Calculated properties

We ran LDA on alpha-quartz SiO2 in P3221 (remark: doubtful: it includes the strain energy of another functional's geometry) and found that its relative energy E_rel (reference: Ima2 structure) is -16.91 meV per atom. When HfSiO4 in #187 (-4.5% biaxial strain in (0001), no Poisson relaxation) is calculated with HSE06@PBE, the theoretical Eg (direct) is 6.307 eV. When MgBe3O4 in #121 (under biaxial strain of -1.5% in the (100) plane) is calculated with PBE, the theoretical band gap is 5.76 eV. When Al3Hg in #187 is calculated with WC, the volume is 17.6 A^3/atom. We ran LDA on Sn2CGe in #187 (remark: doubtful: it includes the strain energy of another functional's geometry) and found that its formation energy per atom is 1.19 eV/atom. When Ni7Pt5Fe4 in #115 (+4.5% [100]/[001] shear strain) is calculated with LDA, the DOS near EF (about ±0.4 eV) is 0.959 states/eV per atom, the degree of spin polarisation around EF is -48.05 % and the maximum atom-resolved spin moment is 2.923 μB. We ran PBE on ordered CdSe0.5Te0.5 in #166 and found that its mass per unit volume is 6.822 g/cm3, its mean nearest-neighbor separation is 2.939 Å, its cell length a is 4.180 Å, its c-axis lattice parameter is 20.82 Å and its mean Cd-site bond distance (CN = 6) is 2.974 Å. When CdSn5O6 in #99 (at p = 4 GPa) is calculated with r2SCAN+D3(BJ), the cell length a is 3.752 Å, the c-axis lattice parameter is 13.32 Å, the mass per unit volume is 7.101 g/cm3, the mean nearest-neighbor separation is 2.179 Å and the mean Cd-site bond distance (CN = 4) is 2.211 Å. When Nb2O5 in #8 is calculated with r2SCAN (remark: doubtful), the me* is 2.61 mₑ. Measurements on Nb2O5 (phase not stated) find an electron mass of 3 m_e (density-of-states). We ran optB86b-vdW on Zn3B2Ge3C2 in #187 (remark: doubtful) and found that its DOS near EF (about ±0.2 eV) is 0.199 states/eV per atom. We ran LDA on L11 NiCu in R-3m (remark: doubtful) and found that its net magnetic moment μ is 0.00 μ_B/atom. When AlNi2W in #225 (at p = 12 GPa) is calculated with PBEsol (remark: without LO-TO splitting), the ω_max(Γ) is 339 1/cm. When SnHgCdSe4 in #82 is calculated with PBE, the me* is 0.08 mₑ. We ran r2SCAN on Al8Mo3 in #12 (ε_[010] = -1%, uniaxial) and found that its volume is 14.8 A^3/atom. When SnSiO4 in Pmmm (at 5 GPa) is calculated with HSE06@PBE, the theoretical Eg (direct) is 3.980 eV. We ran HSE06 on Al4P2AsSb in #25 (under biaxial strain of -3% in the (010) plane) and found that its theoretical band gap is 0.71 eV. We ran WC on HfTi2CN2 in #156 (under biaxial strain of +1% in the (0001) plane) and found that its DOS near EF (about ±0.2 eV) is 0.371 states/eV per atom. We ran PBE+D3(BJ) on PtZrSe4 in #13 and found that its volume is 22.5 A^3/atom. When Ni4WTi in #216 is calculated with PET-OMat-S (machine-learned potential) (remark: without LO-TO splitting), the ω_max(Γ) is 414 1/cm. We ran PBE on Cu2NF in #115 and found that its lowest Γ-point phonon frequency excluding acoustic modes (imaginary reported as negative) is 43.60 1/cm. When NbP in #194 (starting prototype: NiAs) is calculated with PBEsol, the polycrystalline shear wave velocity is 4.176 km/s and the ΘD (elastic) is 554.0 K. We ran PBEsol on MnS in #119 (under biaxial strain of -1% in the (001) plane) and found that its volume is 19.2 A^3/atom. As measured, unstrained MnS (F-43m) has a volume of 21.95 Å³/atom (diffraction). When ZrCl4 in #13 (at p = 6 GPa) is calculated with r2SCAN+D3(BJ) (remark: doubtful), the orientationally averaged effective hole mass (harmonic average) is 1.214 mₑ. We ran PBEsol on Al2Ga5InN8 in #119 (under biaxial strain of -0.5% in the (001) plane) and found that its cell length a is 6.374 Å, its c-axis lattice parameter is 9.111 Å, its mass per unit volume is 5.648 g/cm3, its mean nearest-neighbor separation is 1.923 Å, its distance from nitrogen to the closest atom in its first coordination shell is 1.880 Å and its longest N bond length in the first coordination shell is 2.086 Å. We ran PBEsol on ZnGeN2 in #166 (remark: doubtful) and found that its static k value is 57.2. When PdNi2 in P-3m1 is calculated with PBEsol, the ΘD (elastic) is 425.7 K. We ran PBEsol on TaNb2VO10 in Pm and found that its volume is 13.4 A^3/atom. When InScYN3 in #156 (under biaxial strain of -1.5% in the (0001) plane) is calculated with r2SCAN, the theoretical Eg (direct) is 2.322 eV. We ran SevenNet-0 (machine-learned potential) on Zn2HfSiO6 in R3 and found that its formation energy per atom is -2.36 eV/atom. We ran r2SCAN on an isolated sheet of SnO (uniaxial ε = +1% along the shortest lattice translation) and found that its ionization energy is 5.77 eV. When ScGaO3 in #155 (in the GaAlO3 lattice) is calculated with PBEsol, the lowest Γ-point phonon frequency excluding acoustic modes (imaginary reported as negative) is 195.4 1/cm, the ⟨ε∞⟩ is 4.449, the long-wavelength refractive index n∞ averaged over polarisation directions is 2.109 and the birefringence (ne − no) is -0.074. We ran LDA on VTaO5 in #10 (at p = 5 GPa) (remark: doubtful) and found that its orientationally averaged effective hole mass (harmonic average) is 1.950 mₑ.